First-principles data

formula	space group	system	experiment	functional	result
C8H10O4	P-1, #2	-	volume = 9.17 Å³/atom (173 K, diffraction)	r²SCAN+rVV10	average volume per atom 8.5 Å3/atom
Br6Fr2Tc	Fm-3m, #225	-	-	r²SCAN+rVV10	⟨V_Bader⟩(Fr) 40.1 Å^3; ⟨V_Bader⟩(Tc) 13.8 Å^3; ⟨V_Bader⟩(Br) 35.9 Å^3
B2FeMn2	P4/mbm, #127	-	-	r2SCAN meta-GGA	⟨V_Bader⟩(Mn) 8.9 Å^3; ⟨V_Bader⟩(Fe) 10.1 Å^3; ⟨V_Bader⟩(B) 8.4 Å^3
GeO	Pmn2_1, #31	-	-	r²SCAN+rVV10	average volume per atom 15.3 Å3/atom
GaNSc2	R-3m, #166	-	-	r2SCAN meta-GGA	abs(CQ) for Ga 75.5 MHz; highest ν_NQR(Ga) 37.7 MHz; main component Vzz of the EFG tensor at N 0.17 ×10²¹ V/m²; N quadrupolar asymmetry parameter ηQ 0.00; abs(CQ) for N 0.084 MHz; highest ν_NQR(N) 0.063 MHz
Pt6VZr	P4/mmm, #123	-	-	r2SCAN meta-GGA	magnetic moment per atom 0.20 μB per atom
MgMn3O8Zn2	P1, #1	-	-	r²SCAN+U	elastic stiffness C24 -4.7 GPa; elastic stiffness C25 10.8 GPa; elastic stiffness C26 -27.3 GPa; elastic stiffness C34 -43.0 GPa; elastic stiffness C35 -3.4 GPa; elastic stiffness C36 2.0 GPa
Ge6Mg7Nd4	C2/m, #12	-	-	r2SCAN meta-GGA	closest Mg–Ge contact distance 2.60 angstrom; closest Nd–Ge contact distance 3.09 angstrom
N6Ti5Zr	C2/m, #12	-	-	r2SCAN meta-GGA	occupation n_4d per Zr atom 2.4; zirconium 4d band centre (filled states only, Fermi level at zero) -4.80 eV; occupation n_3d per Ti atom 2.5; titanium 3d band centre (filled states only, Fermi level at zero) -3.93 eV; occupation n_2p per N atom 4.2; nitrogen 2p band centre (filled states only, Fermi level at zero) -5.46 eV
MgSc2Se4 spinel	-	-	-	r2SCAN meta-GGA	Se quadrupolar asymmetry parameter ηQ 0.00
AsIn2Se	P4/mmm, #123	-	-	r2SCAN meta-GGA	unscreened free-carrier plasma energy ħω_p 6.03 eV; smallest eigenvalue of the unscreened plasma frequency tensor 5.93 eV; lowest plasmon energy ħω_pl 14.71 eV; fraction of incident sunlight absorbed by an opaque specimen 47 %; T_vis of a 10 nm film 31 %; hyperbolic bandwidth 0.00 eV
Ag2CaF12	P-4m2, #115	-	-	r²SCAN+rVV10	energy separation between the two highest valence bands 0.00 eV
Mo5NiV6	Immm, #71	-	-	r2SCAN meta-GGA	unscreened free-carrier plasma energy ħω_p 4.31 eV; smallest eigenvalue of the unscreened plasma frequency tensor 4.07 eV; lowest plasmon energy ħω_pl 11.20 eV; plasmonic FOM (−Re ε/Im ε) at 633 nm 0.26; fraction of incident sunlight absorbed by an opaque specimen 32 %; T_vis of a 10 nm film 15 %
La2B3Br	P-6m2	-	-	r2SCAN meta-GGA	L* value 68; colour parameter a* 5; b* -1; CIE 1976 a,b chroma 5
InTeSe	P21/c	-	-	r²SCAN+rVV10	CBM effective mass 0.32 m0
Cr4MoRu	F-43m, #216	Mössbauer signal from 99Ru nuclei	-	r2SCAN meta-GGA	Ru isomer shift relative to Ru metal -0.04 mm/s; quadrupole coupling eQV_zz at the Ru site 0.00 mm/s